Relaxed structures from a DFT study of Te on S's site in HfS2 (P-3m1)

They can include metastable forms and reference structures, such as a clean host or a free molecule. Learned potentials proposed many of the starting structures, and made any amorphous part.

A periodic cell (Hf18S35Te), relaxed in r2SCAN+rVV10 with forces of up to 0.14 eV/Å left:
54
Lattice="10.8913 0 0 5.4457 9.4321 0 0 0 11.7602" pbc="T T T"
S 3.652 2.1 1.385
S 7.248 2.1 1.386
S 5.449 5.244 1.398
S 9.072 5.263 1.394
S 12.721 5.262 1.39
S 7.277 8.373 1.393
S 10.902 8.392 1.404
S 14.514 8.374 1.389
Te 10.898 2.101 1.781
S 1.827 1.046 4.5
S 5.451 1.046 4.458
S 9.074 1.047 4.503
S 3.626 4.189 4.457
S 7.275 4.188 4.457
S 10.897 4.205 4.502
S 9.085 7.343 4.461
S 12.707 7.343 4.46
S 5.449 7.351 4.458
Hf 3.646 0 5.907
Hf 1.825 3.149 5.927
Hf 5.45 3.147 5.883
Hf 9.073 3.15 5.928
Hf 3.636 6.289 5.883
Hf 7.264 6.29 5.881
Hf 10.897 6.303 5.909
Hf 5.45 9.427 5.93
Hf 12.699 9.428 5.907
S 3.65 2.099 7.337
S 7.25 2.098 7.337
S 10.896 2.099 7.35
S 5.449 5.24 7.315
S 9.073 5.257 7.336
S 12.718 5.254 7.337
S 7.275 8.373 7.336
S 14.517 8.373 7.337
S 10.894 8.387 7.351
S 5.45 1.049 10.285
S 1.813 1.056 10.298
S 9.089 1.059 10.292
S 3.661 4.213 10.27
S 7.245 4.21 10.273
S 10.895 4.193 10.295
S 5.45 7.318 10.274
S 9.086 7.341 10.285
S 12.707 7.343 10.285
Hf 7.265 0.004 11.716
Hf 5.449 3.145 11.727
Hf 1.861 3.175 11.674
Hf 9.037 3.175 11.681
Hf 7.269 6.295 11.725
Hf 10.896 6.302 11.731
Hf 14.522 6.293 11.728
Hf 5.446 9.385 11.682
Hf 9.087 9.431 11.728

A periodic cell (Hf18S35Te, charge +2), relaxed in r2SCAN+rVV10:
54
Lattice="10.8913 0 0 5.4457 9.4321 0 0 0 11.7602" pbc="T T T"
Hf 5.309 3.043 0.042
Hf 8.793 3.079 0.001
Hf 7.096 6.201 0.041
Hf 10.709 6.2 0.023
Hf 8.903 9.326 0.026
Hf 14.361 6.233 0.053
S 3.45 2.028 1.449
S 12.546 5.13 1.449
S 10.727 8.297 1.44
S 7.045 1.966 1.451
S 5.277 5.153 1.455
S 8.89 5.169 1.452
S 7.096 8.275 1.451
S 14.299 8.28 1.454
Te 10.561 1.916 2.06
S 9.399 1.223 4.247
S 5.604 1.138 4.38
S 2.005 1.163 4.447
S 3.789 4.271 4.431
S 7.448 4.274 4.42
S 11.092 4.28 4.445
S 5.624 7.436 4.418
S 9.246 7.425 4.409
S 12.873 7.412 4.38
Hf 7.326 0.033 5.807
Hf 3.798 0.096 5.831
Hf 5.618 3.239 5.84
Hf 3.808 6.375 5.835
Hf 7.429 6.375 5.819
Hf 11.064 6.37 5.821
Hf 0.247 0.07 5.898
Hf 2.009 3.249 5.931
Hf 9.27 3.308 5.904
S 7.482 2.134 7.204
S 14.674 8.542 7.2
S 3.83 2.172 7.302
S 11.046 2.172 7.305
S 5.617 5.328 7.276
S 9.26 5.361 7.299
S 12.882 5.365 7.299
S 7.464 8.467 7.298
S 11.09 8.483 7.27
S 5.252 0.965 10.328
S 3.502 4.129 10.285
S 7.057 4.107 10.328
S 5.257 7.21 10.327
S 8.907 7.244 10.338
S 12.53 7.216 10.326
S 1.568 0.994 10.441
S 8.93 0.975 10.369
S 10.711 4.01 10.446
Hf 1.841 3.165 11.683
Hf 16.135 9.236 11.749
Hf 12.504 9.317 11.705

A periodic cell (Hf18S35Te, charge +4), relaxed in r2SCAN+rVV10 with forces of up to 0.12 eV/Å left:
54
Lattice="10.8913 0 0 5.4457 9.4321 0 0 0 11.7602" pbc="T T T"
Hf 5.443 9.122 0.045
Hf 5.46 3.004 0.109
Hf 3.628 6.173 0.093
Hf 7.28 6.172 0.103
S 3.552 2.008 1.435
S 7.366 1.987 1.436
S 9.107 5.033 1.421
S 12.684 5.026 1.419
S 10.901 8.26 1.434
S 5.449 5.107 1.498
S 7.315 8.222 1.5
S 14.461 8.227 1.491
Te 10.858 1.636 2.528
S 5.443 1.159 4.338
S 1.681 1.286 4.318
S 9.197 1.265 4.326
S 9.066 7.452 4.349
S 3.599 4.316 4.414
S 7.293 4.319 4.411
S 10.895 4.321 4.448
S 5.444 7.529 4.427
S 12.717 7.457 4.355
Hf 3.701 0.069 5.772
Hf 7.166 0.057 5.79
Hf 5.448 3.288 5.788
Hf 7.242 6.417 5.802
Hf 10.888 6.418 5.77
Hf 14.54 6.412 5.81
Hf 10.886 0.087 6.015
Hf 9.081 3.387 5.964
Hf 12.703 3.384 5.97
S 3.605 2.155 7.19
S 7.292 2.156 7.185
S 10.878 8.531 7.24
S 10.891 2.227 7.326
S 5.447 5.351 7.252
S 9.087 5.449 7.297
S 12.687 5.451 7.296
S 7.324 8.544 7.256
S 14.456 8.541 7.258
S 10.894 4.022 10.344
S 3.745 4.103 10.266
S 7.17 4.106 10.275
S 9.055 7.21 10.342
S 12.735 7.199 10.334
S 9.187 0.922 10.44
S 5.445 0.957 10.352
S 5.453 7.157 10.374
S 1.707 0.924 10.452
Hf 2.004 3.144 11.552
Hf 8.91 3.136 11.567
Hf 10.892 6.175 11.748
Hf 12.689 9.282 11.727
Hf 9.09 9.288 11.757

A periodic cell (Hf18S35Te, charge +1, atomic moments summing to 0.7 μB), relaxed in r2SCAN+rVV10:
54
Lattice="10.8913 0 0 5.4457 9.4321 0 0 0 11.7602" pbc="T T T"
S 3.659 2.093 1.402
S 7.246 2.094 1.4
S 5.449 5.245 1.398
S 9.072 5.269 1.405
S 12.723 5.264 1.399
S 7.282 8.374 1.403
S 10.901 8.391 1.404
S 14.513 8.374 1.395
Te 10.901 2.093 1.804
S 5.453 1.051 4.437
S 9.082 7.338 4.441
S 12.71 7.341 4.443
S 1.794 1.064 4.472
S 9.094 1.059 4.482
S 3.619 4.19 4.463
S 7.28 4.186 4.461
S 10.897 4.187 4.487
S 5.447 7.356 4.464
Hf 3.646 0 5.871
Hf 5.449 3.149 5.878
Hf 1.823 3.155 5.941
Hf 9.073 3.151 5.94
Hf 3.635 6.293 5.88
Hf 7.265 6.292 5.875
Hf 10.896 6.305 5.884
Hf 5.444 9.427 5.942
Hf 12.696 9.429 5.879
S 3.641 2.083 7.323
S 7.254 2.086 7.327
S 5.448 5.242 7.315
S 9.085 5.261 7.33
S 12.704 5.259 7.333
S 7.282 8.39 7.322
S 10.89 8.395 7.319
S 14.507 8.387 7.331
S 10.895 2.099 7.363
S 5.452 1.049 10.283
S 1.801 1.065 10.322
S 9.109 1.074 10.328
S 3.669 4.212 10.27
S 7.245 4.211 10.274
S 10.895 4.159 10.341
S 5.456 7.303 10.268
S 9.09 7.339 10.284
S 12.705 7.34 10.281
Hf 5.445 3.137 11.739
Hf 1.903 3.188 11.69
Hf 8.99 3.198 11.701
Hf 7.27 6.302 11.737
Hf 10.899 6.304 11.732
Hf 14.522 6.296 11.737
Hf 5.453 9.349 11.682
Hf 9.091 9.427 11.722
Hf 12.705 9.428 11.715

A periodic cell (Hf18S35Te, charge +3, atomic moments summing to 0.7 μB), relaxed in r2SCAN+rVV10:
54
Lattice="10.8913 0 0 5.4457 9.4321 0 0 0 11.7602" pbc="T T T"
Hf 10.723 6.215 0.026
Hf 8.916 9.336 0.028
Hf 5.309 3.061 0.078
Hf 7.115 6.22 0.067
Hf 14.378 6.233 0.075
S 3.417 2.05 1.443
S 12.545 5.102 1.438
S 10.742 8.311 1.447
S 7.092 1.983 1.464
S 5.288 5.165 1.483
S 8.911 5.178 1.47
S 7.118 8.289 1.473
S 14.312 8.297 1.464
Te 10.536 1.878 2.16
S 9.358 1.194 4.29
S 5.599 1.127 4.378
S 1.959 1.162 4.434
S 3.774 4.256 4.435
S 7.441 4.255 4.42
S 5.608 7.431 4.418
S 9.222 7.4 4.389
S 12.864 7.4 4.383
S 11.076 4.247 4.452
Hf 7.301 0.011 5.825
Hf 3.783 0.071 5.799
Hf 5.608 3.237 5.838
Hf 3.803 6.362 5.835
Hf 7.406 6.356 5.815
Hf 11.043 6.361 5.812
Hf 0.222 0.045 5.921
Hf 9.243 3.295 5.933
Hf 2 3.242 5.951
S 7.457 2.115 7.22
S 14.651 8.522 7.215
S 3.82 2.135 7.287
S 11.036 2.16 7.317
S 5.606 5.314 7.285
S 9.245 5.359 7.299
S 12.859 5.36 7.294
S 7.461 8.454 7.289
S 11.05 8.467 7.268
S 5.268 0.997 10.345
S 7.062 4.124 10.339
S 3.557 4.153 10.265
S 5.275 7.209 10.341
S 12.555 7.228 10.338
S 8.911 7.256 10.346
S 1.582 0.99 10.43
S 8.969 1 10.41
S 10.716 4.039 10.423
Hf 1.855 3.186 11.606
Hf 12.512 9.323 11.708
Hf 8.794 3.13 11.753
Hf 16.167 9.222 11.756

A periodic cell (Hf36S71Te, charge +1, atomic moments summing to 0.7 μB), relaxed in r2SCAN+rVV10:
108
Lattice="10.8913 -6.2881 -5.8801 0 12.5762 -5.8801 10.8913 6.2881 5.8801" pbc="T T T"
S 10.891 -2.123 -7.289
S 9.075 1.058 -7.327
S 12.709 1.058 -7.328
S 7.261 4.2 -7.312
S 10.891 4.211 -7.3
S 14.52 4.2 -7.314
S 5.452 7.335 -7.312
S 9.092 7.347 -7.272
S 12.689 7.348 -7.273
S 16.33 7.335 -7.314
S 3.638 10.473 -7.329
S 7.278 10.472 -7.298
S 10.891 10.472 -7.265
S 14.505 10.472 -7.3
S 18.145 10.473 -7.331
Hf 10.893 0.018 -5.892
Hf 9.075 3.143 -5.888
Hf 12.707 3.143 -5.889
Hf 7.249 6.283 -5.869
Hf 14.532 6.283 -5.872
Hf 5.443 9.434 -5.886
Hf 16.34 9.434 -5.888
Hf 10.891 12.592 -5.862
Hf 10.891 6.277 -5.822
Hf 9.07 9.442 -5.821
Hf 12.713 9.442 -5.822
S 9.06 -1.019 -4.472
S 12.725 -1.022 -4.473
S 10.891 2.095 -4.453
S 14.526 2.104 -4.451
S 3.634 8.379 -4.45
S 18.148 8.379 -4.452
S 1.832 11.504 -4.473
S 5.445 11.53 -4.452
S 16.339 11.531 -4.454
S 19.952 11.504 -4.473
S 7.258 2.104 -4.45
S 5.44 5.239 -4.446
S 9.063 5.229 -4.432
S 12.719 5.229 -4.433
S 16.341 5.24 -4.448
S 7.244 8.38 -4.433
S 10.893 8.383 -4.403
S 14.539 8.38 -4.434
S 9.07 11.547 -4.427
S 12.712 11.547 -4.427
Te 10.892 -4.193 -4.063
S 3.681 4.22 -1.466
S 18.101 4.221 -1.467
S 10.892 16.713 -1.466
S 5.458 1.047 -1.447
S 9.084 1.045 -1.43
S 12.698 1.045 -1.431
S 16.325 1.046 -1.447
S 1.801 1.06 -1.42
S 19.983 1.062 -1.42
S 7.279 4.198 -1.446
S 10.892 4.197 -1.437
S 14.504 4.198 -1.446
S 5.459 7.349 -1.447
S 9.079 7.34 -1.436
S 12.704 7.34 -1.435
S 16.324 7.349 -1.445
S 7.264 10.48 -1.437
S 10.892 10.479 -1.435
S 14.52 10.48 -1.436
S 9.073 13.608 -1.446
S 12.711 13.608 -1.446
Hf 1.905 3.19 -0.059
Hf 19.875 3.192 -0.057
Hf 10.891 18.772 -0.064
Hf 3.646 -0.01 -0.016
Hf 7.262 0.003 -0.006
Hf 14.52 0.003 -0.007
Hf 18.139 -0.01 -0.018
Hf 5.478 3.143 -0.008
Hf 9.08 3.149 -0.005
Hf 12.702 3.148 -0.005
Hf 16.305 3.144 -0.008
Hf 3.646 6.315 -0.009
Hf 7.267 6.291 -0.004
Hf 10.891 6.291 -0.001
Hf 14.516 6.291 -0.003
Hf 18.137 6.316 -0.008
Hf 5.45 9.432 -0.008
Hf 9.078 9.433 -0.002
Hf 12.704 9.433 -0.001
Hf 16.332 9.432 -0.006
Hf 7.266 12.575 -0.008
Hf 10.892 12.573 -0.004
Hf 14.516 12.576 -0.006
Hf 9.063 15.698 -0.011
Hf 12.719 15.698 -0.01
S 3.664 2.093 1.409
S 7.27 2.098 1.431
S 10.892 2.107 1.438
S 14.512 2.096 1.431
S 18.118 2.093 1.408
S 5.45 5.244 1.419
S 9.076 5.242 1.43
S 12.706 5.242 1.43
S 16.332 5.244 1.419
S 7.261 8.385 1.429
S 10.891 8.385 1.433
S 14.521 8.384 1.431
S 9.077 11.529 1.43
S 12.705 11.529 1.432
S 10.891 14.67 1.42

A periodic cell (Hf36S71Te), relaxed in r2SCAN+rVV10:
108
Lattice="10.8913 -6.2881 -5.8801 0 12.5762 -5.8801 10.8913 6.2881 5.8801" pbc="T T T"
S 10.892 -2.096 -7.35
S 9.073 1.065 -7.339
S 12.71 1.065 -7.34
S 7.261 4.206 -7.311
S 10.892 4.216 -7.304
S 14.523 4.205 -7.311
S 5.457 7.329 -7.311
S 9.075 7.336 -7.256
S 12.708 7.336 -7.256
S 16.326 7.329 -7.312
S 3.644 10.469 -7.34
S 7.282 10.469 -7.305
S 10.892 10.482 -7.256
S 14.501 10.469 -7.305
S 18.14 10.469 -7.34
Hf 10.892 0.011 -5.911
Hf 9.075 3.146 -5.889
Hf 12.708 3.146 -5.889
Hf 7.254 6.284 -5.852
Hf 14.529 6.284 -5.852
Hf 5.448 9.43 -5.89
Hf 16.336 9.43 -5.89
Hf 10.892 12.584 -5.852
Hf 10.892 6.284 -5.827
Hf 9.073 9.434 -5.827
Hf 12.711 9.435 -5.827
S 9.067 -1.033 -4.496
S 12.717 -1.033 -4.496
S 7.259 2.095 -4.46
S 10.892 2.089 -4.463
S 14.525 2.095 -4.461
S 3.629 8.383 -4.461
S 18.155 8.383 -4.461
S 1.823 11.512 -4.495
S 5.441 11.531 -4.463
S 16.343 11.531 -4.463
S 19.96 11.513 -4.495
S 5.433 5.233 -4.441
S 9.068 5.222 -4.424
S 12.715 5.222 -4.424
S 16.35 5.233 -4.441
S 7.241 8.387 -4.424
S 10.892 8.384 -4.402
S 14.543 8.386 -4.424
S 9.065 11.545 -4.424
S 12.719 11.545 -4.424
Te 10.891 -4.192 -4.097
S 1.815 1.048 -1.469
S 5.462 1.043 -1.459
S 16.322 1.043 -1.46
S 19.968 1.048 -1.469
S 3.673 4.216 -1.481
S 7.279 4.196 -1.451
S 14.504 4.196 -1.451
S 18.111 4.216 -1.481
S 5.458 7.351 -1.451
S 16.325 7.351 -1.451
S 9.071 13.607 -1.451
S 12.713 13.606 -1.451
S 10.892 16.72 -1.48
S 9.089 1.042 -1.431
S 12.695 1.042 -1.431
S 10.892 4.193 -1.441
S 9.08 7.338 -1.444
S 12.704 7.338 -1.444
S 7.262 10.48 -1.442
S 10.892 10.477 -1.444
S 14.522 10.48 -1.441
Hf 1.861 3.17 -0.093
Hf 19.922 3.17 -0.092
Hf 3.64 -0.005 -0.031
Hf 7.264 0 -0.009
Hf 14.52 0 -0.01
Hf 18.143 -0.005 -0.032
Hf 5.459 3.143 -0.026
Hf 9.078 3.146 -0.009
Hf 12.705 3.146 -0.009
Hf 16.324 3.144 -0.026
Hf 3.636 6.3 -0.027
Hf 7.264 6.29 -0.014
Hf 10.892 6.289 -0.01
Hf 14.519 6.29 -0.014
Hf 18.147 6.3 -0.026
Hf 5.449 9.433 -0.009
Hf 9.077 9.432 -0.01
Hf 12.706 9.432 -0.009
Hf 16.335 9.433 -0.008
Hf 7.262 12.574 -0.009
Hf 10.892 12.573 -0.013
Hf 14.522 12.574 -0.009
Hf 9.069 15.709 -0.027
Hf 12.715 15.709 -0.027
S 3.648 2.098 1.385
S 7.262 2.099 1.42
S 10.892 2.111 1.439
S 14.522 2.099 1.42
S 18.136 2.097 1.384
S 5.446 5.241 1.408
S 9.076 5.244 1.423
S 12.707 5.244 1.423
S 16.337 5.241 1.408
S 7.264 8.383 1.423
S 10.892 8.384 1.423
S 14.52 8.383 1.423
S 9.079 11.527 1.423
S 12.704 11.527 1.424
S 10.892 14.672 1.408
Hf 10.891 6.235 5.789

A periodic cell (Hf18S35Te, charge +1, net moment 1 μB), relaxed in HSE06 with forces of up to 0.11 eV/Å left:
54
Lattice="10.8913 0 0 5.4457 9.4321 0 0 0 11.7602" pbc="T T T"
S 3.657 2.089 1.406
S 7.253 2.088 1.404
S 5.451 5.243 1.404
S 9.073 5.265 1.41
S 12.724 5.256 1.402
S 7.283 8.378 1.405
S 10.902 8.389 1.407
S 14.517 8.382 1.395
Te 10.908 2.09 1.834
S 5.452 1.056 4.429
S 9.079 7.338 4.434
S 12.711 7.34 4.436
S 1.782 1.072 4.455
S 9.098 1.063 4.468
S 3.619 4.193 4.464
S 7.277 4.189 4.463
S 10.895 4.182 4.474
S 5.445 7.355 4.464
Hf 3.644 0.002 5.853
Hf 5.447 3.148 5.874
Hf 1.822 3.157 5.937
Hf 9.072 3.151 5.935
Hf 7.265 6.296 5.871
Hf 10.896 6.306 5.87
Hf 14.522 6.296 5.876
Hf 12.695 9.43 5.865
Hf 16.333 9.427 5.937
S 3.638 2.079 7.312
S 7.254 2.082 7.317
S 5.447 5.243 7.309
S 9.088 5.264 7.32
S 12.698 5.262 7.325
S 7.286 8.397 7.31
S 10.886 8.398 7.302
S 14.502 8.393 7.321
S 10.895 2.1 7.354
S 1.802 1.065 10.33
S 5.453 1.053 10.292
S 9.113 1.077 10.341
S 3.669 4.209 10.282
S 7.248 4.21 10.286
S 5.458 7.306 10.281
S 9.09 7.334 10.292
S 12.708 7.334 10.291
S 10.896 4.148 10.357
Hf 1.909 3.185 11.697
Hf 8.986 3.198 11.711
Hf 7.271 6.302 11.749
Hf 10.899 6.3 11.739
Hf 14.523 6.298 11.748
Hf 5.456 9.352 11.688
Hf 9.094 9.424 11.723
Hf 12.703 9.424 11.718
Hf 5.447 3.135 11.752

A periodic cell (Hf18S35Te), relaxed in HSE06:
54
Lattice="10.8913 0 0 5.4457 9.4321 0 0 0 11.7602" pbc="T T T"
S 3.645 2.103 1.381
S 7.254 2.099 1.382
S 5.449 5.245 1.398
S 9.072 5.26 1.391
S 12.719 5.255 1.387
S 7.274 8.376 1.391
S 10.902 8.391 1.401
S 14.518 8.381 1.387
Te 10.901 2.103 1.798
S 1.823 1.048 4.5
S 5.451 1.044 4.462
S 9.076 1.048 4.501
S 3.626 4.189 4.46
S 7.275 4.188 4.46
S 10.896 4.2 4.5
S 9.087 7.343 4.465
S 12.706 7.344 4.464
S 5.449 7.351 4.462
Hf 3.645 0 5.908
Hf 5.45 3.146 5.881
Hf 9.073 3.149 5.927
Hf 1.826 3.151 5.926
Hf 3.634 6.29 5.882
Hf 7.267 6.29 5.88
Hf 10.897 6.301 5.909
Hf 5.449 9.427 5.928
Hf 12.7 9.43 5.909
S 3.649 2.099 7.335
S 7.25 2.098 7.335
S 10.896 2.1 7.345
S 5.45 5.241 7.31
S 9.074 5.255 7.334
S 12.717 5.254 7.335
S 7.274 8.374 7.333
S 10.895 8.386 7.349
S 14.517 8.374 7.334
S 1.814 1.055 10.298
S 5.449 1.051 10.291
S 9.089 1.059 10.293
S 3.661 4.215 10.273
S 7.246 4.21 10.274
S 10.894 4.193 10.294
S 5.45 7.319 10.275
S 9.084 7.341 10.29
S 12.708 7.34 10.29
Hf 3.64 -0.001 11.729
Hf 7.264 0.002 11.716
Hf 5.45 3.148 11.729
Hf 1.858 3.174 11.671
Hf 9.04 3.173 11.68
Hf 3.633 6.294 11.73
Hf 7.265 6.293 11.725
Hf 10.896 6.299 11.731
Hf 5.448 9.389 11.681

A periodic cell (Hf18S35Te, charge +1, net moment 1 μB), relaxed in HSE06:
54
Lattice="10.8913 0 0 5.4457 9.4321 0 0 0 11.7602" pbc="T T T"
Hf 5.468 3.136 0.025
Hf 14.526 6.316 0.022
S 3.562 2.117 1.377
S 7.304 2.085 1.391
S 5.444 5.241 1.426
S 9.074 5.235 1.372
S 12.689 5.182 1.371
S 7.255 8.387 1.375
S 10.897 8.392 1.395
S 14.527 8.424 1.387
Te 10.818 2.049 1.849
S 5.453 1.048 4.445
S 12.711 7.343 4.443
S 1.837 1.052 4.489
S 9.102 1.061 4.46
S 3.63 4.192 4.452
S 7.283 4.194 4.451
S 10.907 4.208 4.487
S 9.093 7.348 4.452
S 5.459 7.356 4.452
Hf 0.022 0 5.918
Hf 3.653 0.001 5.9
Hf 5.457 3.149 5.869
Hf 1.834 3.155 5.922
Hf 9.087 3.163 5.916
Hf 3.64 6.296 5.869
Hf 7.275 6.297 5.87
Hf 10.903 6.308 5.896
Hf 12.704 9.43 5.881
S 3.657 2.1 7.328
S 7.267 2.094 7.31
S 10.9 2.102 7.338
S 5.456 5.245 7.301
S 9.084 5.26 7.327
S 12.723 5.262 7.326
S 7.28 8.379 7.329
S 10.914 8.395 7.335
S 14.521 8.391 7.312
S 1.806 1.054 10.274
S 5.436 1.075 10.304
S 9.079 1.052 10.262
S 3.696 4.226 10.262
S 7.195 4.209 10.275
S 10.889 4.189 10.271
S 5.425 7.273 10.274
S 9.069 7.337 10.29
S 12.724 7.32 10.301
Hf 1.92 3.213 11.555
Hf 9.018 3.188 11.605
Hf 5.45 9.363 11.606
Hf 10.882 6.306 11.728
Hf 9.08 9.422 11.726
Hf 12.689 9.424 11.685
Hf 7.265 6.296 11.754

A periodic cell (Hf18S35Te, charge +2), relaxed in HSE06:
54
Lattice="10.8913 0 0 5.4457 9.4321 0 0 0 11.7602" pbc="T T T"
Hf 5.317 3.044 0.037
Hf 8.793 3.08 0.02
Hf 7.106 6.208 0.033
Hf 10.71 6.199 0.02
Hf 14.365 6.24 0.048
Hf 16.135 9.238 0.009
Hf 8.901 9.333 0.018
S 3.44 2.038 1.434
S 12.551 5.119 1.433
S 5.283 5.154 1.446
S 10.725 8.298 1.437
S 7.041 1.962 1.458
S 8.895 5.176 1.457
S 7.105 8.278 1.455
S 14.292 8.282 1.456
Te 10.552 1.909 2.105
S 9.404 1.227 4.207
S 5.594 1.141 4.386
S 2.006 1.166 4.446
S 3.788 4.269 4.435
S 7.442 4.275 4.42
S 11.096 4.279 4.446
S 5.622 7.428 4.418
S 9.24 7.42 4.421
S 12.871 7.401 4.386
Hf 7.309 0.02 5.81
Hf 3.791 0.093 5.839
Hf 5.617 3.24 5.849
Hf 3.808 6.372 5.845
Hf 7.422 6.368 5.829
Hf 11.061 6.364 5.834
Hf 0.25 0.065 5.886
Hf 2.01 3.248 5.937
Hf 9.268 3.31 5.894
S 7.487 2.123 7.198
S 14.669 8.55 7.192
S 3.831 2.169 7.311
S 11.038 2.166 7.298
S 5.614 5.326 7.291
S 9.255 5.351 7.305
S 12.88 5.364 7.311
S 7.453 8.465 7.303
S 11.081 8.48 7.282
S 5.251 0.968 10.317
S 3.532 4.145 10.258
S 7.07 4.105 10.329
S 5.262 7.224 10.328
S 8.912 7.25 10.327
S 12.533 7.218 10.321
S 1.558 0.996 10.439
S 8.939 0.982 10.38
S 10.706 4.003 10.448
Hf 1.865 3.18 11.639
Hf 12.499 9.32 11.701

A periodic cell (Hf18S35Te, charge +4), relaxed in HSE06:
54
Lattice="10.8913 0 0 5.4457 9.4321 0 0 0 11.7602" pbc="T T T"
Hf 5.445 9.107 0.043
Hf 5.465 3.007 0.111
Hf 3.625 6.172 0.092
Hf 7.288 6.171 0.099
S 3.542 2.02 1.415
S 7.384 1.999 1.419
S 9.111 5.018 1.4
S 12.682 5.014 1.4
S 10.901 8.262 1.423
S 5.454 5.112 1.493
S 7.318 8.224 1.491
S 14.461 8.23 1.486
Te 10.87 1.606 2.606
S 5.44 1.153 4.348
S 1.671 1.29 4.316
S 9.203 1.271 4.327
S 3.597 4.311 4.424
S 7.291 4.316 4.423
S 9.066 7.448 4.356
S 5.443 7.539 4.437
S 12.712 7.453 4.362
S 10.893 4.314 4.456
Hf 7.161 0.048 5.799
Hf 3.703 0.058 5.779
Hf 5.446 3.276 5.798
Hf 7.239 6.419 5.808
Hf 10.885 6.41 5.777
Hf 14.538 6.414 5.812
Hf 10.883 0.084 6.035
Hf 9.078 3.394 5.976
Hf 12.702 3.391 5.981
S 3.598 2.145 7.19
S 7.294 2.146 7.186
S 10.876 8.525 7.249
S 10.89 2.231 7.331
S 5.443 5.35 7.252
S 9.083 5.456 7.306
S 12.689 5.458 7.304
S 7.325 8.543 7.264
S 14.451 8.537 7.267
S 10.896 4.026 10.328
S 3.769 4.118 10.252
S 7.146 4.122 10.253
S 9.054 7.214 10.338
S 12.741 7.202 10.334
S 1.698 0.922 10.45
S 9.197 0.917 10.438
S 5.447 0.966 10.351
S 5.455 7.155 10.372
Hf 8.895 3.145 11.523
Hf 2.016 3.151 11.515
Hf 10.893 6.176 11.742
Hf 9.092 9.299 11.75
Hf 12.692 9.293 11.726

A periodic cell (Hf18S35Te, charge +3, net moment 1 μB), relaxed in HSE06:
54
Lattice="10.8913 0 0 5.4457 9.4321 0 0 0 11.7602" pbc="T T T"
Hf 10.741 6.223 0.009
Hf 16.183 9.207 0.008
Hf 8.932 9.35 0.009
Hf 5.326 3.062 0.084
Hf 7.138 6.233 0.062
Hf 14.387 6.242 0.075
S 3.412 2.068 1.417
S 12.56 5.085 1.411
S 10.755 8.318 1.433
S 7.12 1.988 1.469
S 5.307 5.173 1.475
S 8.934 5.185 1.464
S 7.144 8.297 1.474
S 14.323 8.304 1.47
Te 10.499 1.85 2.236
S 9.349 1.194 4.278
S 5.586 1.122 4.379
S 1.926 1.165 4.426
S 7.432 4.247 4.434
S 11.058 4.227 4.449
S 3.758 4.25 4.444
S 5.593 7.428 4.431
S 9.207 7.393 4.39
S 12.848 7.393 4.386
Hf 3.767 0.069 5.789
Hf 5.593 3.225 5.848
Hf 3.784 6.356 5.846
Hf 7.394 6.351 5.822
Hf 11.031 6.35 5.807
Hf 12.716 9.425 5.837
Hf 0.219 0.037 5.941
Hf 1.987 3.238 5.963
Hf 9.233 3.298 5.954
S 7.447 2.099 7.224
S 14.632 8.523 7.221
S 3.802 2.121 7.293
S 11.021 2.152 7.333
S 5.591 5.309 7.291
S 9.236 5.358 7.312
S 12.837 5.355 7.305
S 7.455 8.451 7.299
S 11.02 8.454 7.272
S 3.608 4.178 10.244
S 5.29 1.009 10.337
S 7.078 4.132 10.331
S 5.295 7.222 10.338
S 12.577 7.24 10.327
S 8.927 7.265 10.331
S 1.578 0.988 10.423
S 9.005 1.012 10.429
S 10.718 4.04 10.407
Hf 1.885 3.201 11.542
Hf 8.794 3.151 11.743
Hf 12.529 9.332 11.702

A periodic cell (Hf18S35Te, charge +1, net moment 1 μB), relaxed in DD-RSH-CAM:
54
Lattice="10.8913 0 0 5.4457 9.4321 0 0 0 11.7602" pbc="T T T"
S 3.655 2.088 1.408
S 7.254 2.088 1.406
S 5.451 5.244 1.408
S 9.073 5.264 1.412
S 12.724 5.254 1.404
S 7.283 8.381 1.409
S 10.902 8.39 1.411
S 14.518 8.383 1.397
Te 10.91 2.088 1.844
S 5.452 1.056 4.427
S 9.079 7.337 4.432
S 12.711 7.34 4.435
S 1.78 1.073 4.453
S 9.1 1.064 4.466
S 3.618 4.192 4.46
S 7.278 4.188 4.46
S 10.894 4.179 4.472
S 5.445 7.355 4.46
Hf 3.642 0.003 5.853
Hf 7.252 -0.001 5.866
Hf 5.447 3.15 5.874
Hf 1.822 3.158 5.939
Hf 9.071 3.152 5.938
Hf 7.264 6.295 5.871
Hf 10.895 6.303 5.871
Hf 14.524 6.295 5.876
Hf 5.442 9.427 5.939
S 3.64 2.079 7.316
S 7.252 2.083 7.323
S 5.448 5.243 7.314
S 9.086 5.265 7.326
S 12.7 5.263 7.33
S 7.286 8.395 7.315
S 10.886 8.398 7.304
S 14.503 8.39 7.326
S 10.895 2.1 7.36
S 1.804 1.065 10.322
S 5.453 1.054 10.287
S 9.112 1.076 10.334
S 3.669 4.209 10.278
S 7.248 4.21 10.283
S 5.457 7.306 10.276
S 9.089 7.333 10.288
S 12.709 7.334 10.286
S 10.895 4.15 10.35
Hf 1.907 3.184 11.694
Hf 8.987 3.197 11.709
Hf 7.27 6.304 11.748
Hf 10.899 6.301 11.738
Hf 14.523 6.297 11.748
Hf 5.456 9.353 11.684
Hf 9.094 9.423 11.722
Hf 12.703 9.424 11.717
Hf 5.446 3.135 11.753
